DFT results

Within DFT-r2SCAN, Pb2HgF6 in Immm is found to have a r2SCAN Eg w/o SOC of 3.18 eV.
GaLaO6Po in P-31c was studied in DFT-r2SCAN, where its r2SCAN Eg w/o SOC equals 2.39 eV.
Within DFT-r2SCAN, CeOS in P4/nmm is found to have a r2SCAN Eg w/o SOC of 0.36 eV.
Within DFT-r2SCAN, CuLaOS in P4/nmm is found to have a r2SCAN Eg w/o SOC of 1.93 eV. In the lab, it shows a band gap of 3.1 eV.
Within DFT-r2SCAN, Ba2BN2Cl in R-3m is found to have a r2SCAN Eg w/o SOC of 2.64 eV.
Ca(SH)I in P63mc was studied in DFT-r2SCAN, where its r2SCAN Eg w/o SOC equals 4.10 eV.
Within DFT-r2SCAN, F14H2MgSb2 in Pnma is found to have a r2SCAN Eg w/o SOC of 5.80 eV.
PdSnS3 in C2/m was studied in DFT-r2SCAN, where its r2SCAN Eg w/o SOC equals 1.16 eV.